We ran r2SCAN+rVV10 on ZnIn₂SnO₆ in Ibca and found that its mean atomic volume is 12.3 Å³ per atom.
We ran DFT-HSE06 on Mg₃BeO₄ in Cmc2₁ and found that its mean atomic volume is 8.8 Å³ per atom.
We ran DFT-r2SCAN on CuIn₂GeO₆ in Pbcm and found that its mean atomic volume is 11.5 Å³ per atom.
We ran DFT-r2SCAN on AgUO₄ in Cmmm and found that its net magnetization is 0.00 μB per atom.
When Sr₂FeAuS₄ in C2/c is calculated with DFT-r2SCAN, the net magnetization is 0.00 μB per atom.
When CrGeTe₃ (CGT) in R3̄ is calculated with r2SCAN+rVV10, the site magnetic moment (max.) is 3.20 Bohr magnetons, the saturation magnetization is 0.25 T and the FM stabilisation energy against the most favourable competing order is 2 meV per magnetic atom. When it is measured, the ordered moment is 3 μB (layered van der Waals crystal, ferromagnetic, single crystal, for Cr, 10 K, magnetization) and the net moment is 0.6 μB/atom (roughly, at 2 K, by SQUID magnetometry, on a single crystal).
We ran DFT-HSE06 on CuFe₂GeC₂O₄F₁₂ in Pmna and found that its calculated smallest direct gap is 4.72 eV.
We ran G0W0@r2SCAN (with r2SCAN's spin-orbit coupling added) on ordered TlSbTe₀.₂₅S₁.₇₅ in P1 and found that its calculated direct QP gap (G₀W₀+SOC) is 0.99 eV and its calculated difference between the direct and fundamental band gaps (G0W0+SOC) is 0.08 eV.
We ran r2SCAN+rVV10 on RhTiS₃ in P2₁/c and found that its crystallographic density D_x is 4.98 g cm⁻³, its formation energy with respect to competing phases is 97 meV per atom, its energy of cohesion is 5.06 eV/atom and its total density of states (TDOS) at E_F is 0.36 per eV per atom.
We ran AFQMC on the volume (with the RPA's size correction) on ScInS₂ in P6₃/mmc and found that its auxiliary-field QMC bulk modulus B is 54 GPa, its AFQMC equilibrium volume is 22.21 Å³ per atom and its ΔV/V (AFQMC − DFT) is -1.4 %.
We ran DFT-r2SCAN on FeAl₂Si₂ in C2/m and found that its crystallographic density D_x is 3.96 g cm⁻³, its formation energy with respect to competing phases is 128 meV per atom, its energy of cohesion is 4.30 eV/atom and its total density of states (TDOS) at E_F is 0.27 per eV per atom.
When CuBi in P2₁/c is calculated with DFT (LDA), the formation enthalpy is 0.05 eV/atom.
We ran r2SCAN+U on MnFe₃O₂(PO₄)₂ in P1̄ and found that its net magnetization is 0.06 μB per atom.
When TaVSbTe6 in P21/m is calculated with r2SCAN+rVV10, the mean atomic volume is 28.0 Å³ per atom.
We ran r2SCAN+rVV10 on Bi4As2S3 in Pnma and found that its crystallographic density D_x is 7.55 g cm⁻³, its formation energy with respect to competing phases is 78 meV per atom and its energy of cohesion is 3.03 eV/atom.
We ran r2SCAN+rVV10 on TiWO5 in P21/c (no spin) and found that its mean atomic volume is 11.1 Å³ per atom.
We ran DFT-r2SCAN on Bi2O3 in P63 and found that its formation enthalpy is -1.21 eV/atom. In the lab, Bi2O3 (bismite, P21/c) shows a formation enthalpy of -137.4 kcal/mol.
We ran DFT-r2SCAN on Rh₂BeSi in Fm3̄m and found that its formation enthalpy is -0.85 eV/atom.
When the Fe₁₃Si₂(011̄) surface in P1̄ is calculated with DFT-r2SCAN, the vacuum work function is 4.05 eV.
We ran DFT-r2SCAN on CaAgCuCl4 in P21/c and found that its calculated smallest direct gap is 1.76 eV.
When MnBi (manganese bismuthide) in P4/mmm is calculated with DFT-r2SCAN, the crystallographic density D_x is 9.45 g cm⁻³, the formation energy with respect to competing phases is 243 meV per atom, the energy of cohesion is 2.56 eV/atom and the total density of states (TDOS) at E_F is 0.52 per eV per atom. In experiments on MnBi (NiAs type, P63/mmc), the density is 9040 kg/m³.
When NaSc₅Ti₂VN₉ in P3m1 is calculated with DFT-r2SCAN, the rigidity modulus is 128 GPa and the Young modulus is 315 GPa.
When the (211) surface of Cs2MnCl6 in Fm-3m is calculated with r2SCAN+U+rVV10 (remark: may be polar), the specific surface energy is 0.28 J m⁻².
When ordered Mg₀.₄Cd₀.₆S in Imm2 is calculated with DFT-r2SCAN, the calculated band-gap energy is 2.35 eV.
When CaCo3Cu5 in P3m1 is calculated with DFT-r2SCAN (remark: the magnetic order is undecided), the net magnetization is 0.59 μB per atom.
When Co₈Ga in I4/mmm is calculated with DFT-r2SCAN, the net magnetization is 1.55 μB per atom.
When Mg₂BeSi₃N₆ in P1 is calculated with DFT-r2SCAN, the mean sound velocity (Debye average) is 7.11 km s⁻¹, the highest acoustic velocity v_max over all propagation directions is 11.22 km s⁻¹, the minimum acoustic velocity v_min over all propagation directions is 6.08 km s⁻¹, the acoustic impedance Z (polycrystal) is 34.8 MRayl and the minimum lattice thermal conductivity at room temperature (Cahill model) is 1.71 W/(m·K).
When Au₂Al in Fm3̄m is calculated with the learned potential PET-MAD, at its own relaxed structure and not DFT's, the V_0 (MLIP-relaxed structure) is 18.50 Å³ per atom, the formation energy from a machine learning potential at its own optimized geometries is -0.292 eV/atom and the ΔE_MLIP vs. competing phases (all phases MLIP-relaxed) is 27 meV per atom. When Au2Al (phase not stated) is measured, the formation enthalpy is -25 kcal/mol (298 K).
We ran PBEsol+DMFT at 600 K with a fixed double counting, paramagnetic on CaY5Ni2N6 in P4mm (double counting: fixed, bands: pbesol, kelvin: 600) and found that its paramagnetic DMFT band gap is 0.0 eV, its DMFT mass enhancement 1/Z is 1.91, its linear specific-heat coefficient γ (DMFT, per f.u.) is 38.7 mJ/(mol K²), its DMFT long-time local moment along one axis in the paramagnetic state, maximum over sites is 0.43 Bohr magnetons and its maximum DMFT instantaneous local moment √⟨m_z²⟩ is 1.07 Bohr magnetons.
When Ti₄In₃B₂ in Pm is calculated with DFT-r2SCAN, the formation enthalpy is -0.54 eV/atom.
When TiTcO₄ in P1 is calculated with r2SCAN+U, the mean atomic volume is 9.8 Å³ per atom.
When CoNi in P6̄m2 is calculated with DFT-PBEsol, the mean atomic volume is 10.4 Å³ per atom.